Calculated properties

* EuAu2CdGe in P4/nmm, tetragonal: PBE+U cell volume per atom 23.6 A^3/atom
* LaPd2Si2 in I4/mmm, tetragonal, using the LaMn2Si2 cell parameters: DFT (PBE) mean distance to the closest neighbouring atom 2.574 Å, ⟨dNN⟩ (Pd site, 4-fold coordination) 2.473 Å
* Mo4GaSe8 in F-43m, -1.6% biaxial strain in the (001) plane: DFT-LDA (remark: doubtful: the smearing may have much effect on the result) largest atomic spin magnetic moment 0.000 Bohr magnetons
* LiFeS2 in C2/m, monoclinic: PET-OMat-S (machine-learned potential) (remark: not the ground state) θD from elastic constants 409.6 K
* Al2In2BiAs2Sb in Pmm2, orthorhombic: PBE+D3 cell volume per atom 29.5 A^3/atom
* NiPt in P2, monoclinic, uniaxial strain ε = -0.8% along [001]: DFT (PBE) density of electronic states g(E) within roughly 0.2 eV on either side of the Fermi level 1.559 states/eV per atom, spin polarization near the Fermi level -57.79 %, largest atomic spin magnetic moment 0.807 Bohr magnetons, strain energy 0.657 meV per atom, applied uniaxial stress (σ > 0 for tension) -1.957 GPa; vs measured: unstrained Ni0.5Pt0.5 (alloy, Fm-3m): ordered moment 0.28 μB (for Ni, magnetic diffuse neutron scattering)
* CsKNiF4 in P4/mmm, tetragonal: DFT (r2SCAN) magnetic moment 0.00 μ_B/atom
* ordered In0.25Ga0.75N in P-4m2, tetragonal, +2.4% (001) biaxial strain: DFT-LDA calculated min. direct gap 0.866 eV; vs measured: In0.25Ga0.75N (alloy, wurtzite, P63mc): band gap 2.71 eV (film, spectroscopic ellipsometry)